DFT results

[MS2] GeCO4 in F-43m (remark: doubtful): directionally averaged hole effective mass (harmonic mean) = 1.964 m_e
[SevenNet-0 (machine-learned potential)] GaAs, biaxial ε∥ = -1%, (001) plane (remark: without LO-TO splitting): highest Γ-point phonon frequency = 220 cm⁻¹; vs expt.: unstrained GaAs (F-43m): highest zone-centre phonon = 267.5 cm⁻¹ (zone-centre TO phonon)
[SevenNet-0 (machine-learned potential)] TiSnTe4 in P3m1 (remark: doubtful: it includes the strain energy of another functional's geometry): E_f = -0.4 eV per atom
[DFT-r2SCAN] BaSrZr2O6 in P4/mmm, uniaxial strain ε = +0.8% along [001]: volume = 15 Å3/atom
[PET-OMat-S (machine-learned potential)] GeSi3O8 in P2/m, uniaxial strain ε = -2.4% along [100]: strain energy per atom = 4.423 meV per atom, uniaxial stress (tension positive) = -7.011 GPa
[optB86b-vdW] Sc3In2N5 in I4/mmm: E_f = -1.2 eV per atom
[DFT-r2SCAN] Cu6ZnBi in Pmm2: volume = 14 Å3/atom
[DFT-PBE] La2BiAlO6 in R-3: directionally averaged hole effective mass (harmonic mean) = 2.034 m_e
[DFT-PBEsol] Sc3InAlN5 in Cm, in the unit cell of Sc3GaAlN5 (remark: without LO-TO splitting): highest Γ-point phonon frequency = 682 cm⁻¹
[DFT-PBE] CsLaP2O7 in P4/mmm: volume = 13 Å3/atom
[DFT-HSE06] In2GaSb3 in Imm2, uniaxial strain ε = +1.2% along [100]: calculated bandgap = 0.4 eV
[DFT-PBE] alpha-quartz SiO2, uniaxial strain ε = -3.6% along [0001]: calculated minimum vertical band gap = 6.020 eV; vs expt.: unstrained SiO2 (P42/mnm): optical gap = 8.75 eV (single crystal, 290 K, optical absorption threshold)
[DFT-PBE] PbSTe, sheet (remark: doubtful): workfunction = 5.3 eV
[HSE06@PBE] cubic CdF2, biaxial ε∥ = +2.4%, (111) plane: calculated bandgap = 4.9 eV; vs expt.: unstrained CdF2 (Fm-3m): band gap = 8.0 eV (approximate)
[DFT-r2SCAN] TiW2NbSi4 in Pmm2, uniaxial strain ε = +2% along [010]: lattice parameter along the a axis = 3.091 Å, b-axis lattice constant = 8.104 Å, cell length c = 4.789 Å, density ρ = 8.594 g/cc, average nearest-neighbor distance ⟨dNN⟩ = 2.608 Å, smallest first-neighbour distance of tungsten = 2.575 Å
[DFT-PBE] YSc6InN8 in C2/m, uniaxial strain ε = +2.4% along [001]: longest N–neighbour distance in the first coordination sphere = 2.407 Å, average lateral strain = -0.587 %
[MACE-MPA-0 (machine-learned potential)] MgSnN2 in P3m1, biaxial ε∥ = +0.8%, (11-20) plane: strain energy per atom = 1.112 meV per atom, average in-plane normal stress (+ tensile, − compressive) = 1.537 GPa
[PET-OMAD-S (machine-learned potential)] Ti2TaNbRu4 in P4/mmm, uniaxial strain ε = +2% along [110]: strain energy per atom = 2.467 meV per atom, uniaxial stress (tension positive) = 2.654 GPa
[DFT-PBE] Pb2SeTe in R-3m, biaxial ε∥ = +1%, (0001) plane: lattice parameter along the a axis = 4.555 Å, cell length c = 21.87 Å, density ρ = 7.870 g/cc, average nearest-neighbor distance ⟨dNN⟩ = 3.168 Å, smallest first-neighbour distance of selenium = 3.135 Å, longest Se–neighbour distance in the first coordination sphere = 3.135 Å
[MACE-MPA-0+D3(BJ) (machine-learned potential)] In3GaP3As in Ima2: volume = 25 Å3/atom
[rev-vdW-DF2] ZrW2S6 in P-3m1: volume = 19 Å3/atom
[AM05] Ta2Rh in I4/mcm, in the unit cell of Zr2Rh: calculated bandgap = 0.0 eV
[MS2] Mg5Au in R32 (remark: doubtful: it includes the strain energy of another functional's geometry): E_f = -0.2 eV per atom
[DFT-PBE] Hf3Si3N8 in P-6: E_f = -1.1 eV per atom
[DFT-PBEsol] CdPb3O4, freestanding sheet (remark: doubtful): directionally averaged hole effective mass (harmonic mean) = 2.525 m_e
[GW (G₀W₀@PBE)] In2GaAlO6 in R3: calculated minimum vertical band gap = 3.895 eV
[DFT-PBEsol] Sr2TiSnO6 in I4/m: lattice parameter along the a axis = 5.585 Å, cell length c = 8.030 Å, density ρ = 5.806 g/cc, average nearest-neighbor distance ⟨dNN⟩ = 2.092 Å, smallest first-neighbour distance of titanium = 1.953 Å, longest Ti–neighbour distance in the first coordination sphere = 1.958 Å
[DFT-PBEsol] HfZrO4 in P-4m2, -1% uniaxial strain along [001]: calculated bandgap = 4.1 eV
[DFT-PBE] MgBi2SnO6 in Cm, at 5 GPa: volume = 14 Å3/atom
[PET-OMat-S (machine-learned potential)] PbSiGe2 in Pm, P1 order with 67% unlike pairs: volume = 27 Å3/atom
[DFT-PBE] TaAg2 in I4/mmm, at p = 9 GPa: volume = 17 Å3/atom
[DFT-PBEsol] GeSiN2O in Cm, biaxial ε∥ = +1%, (001) plane: strain energy per atom = 2.100 meV per atom, average in-plane normal stress (+ tensile, − compressive) = 2.886 GPa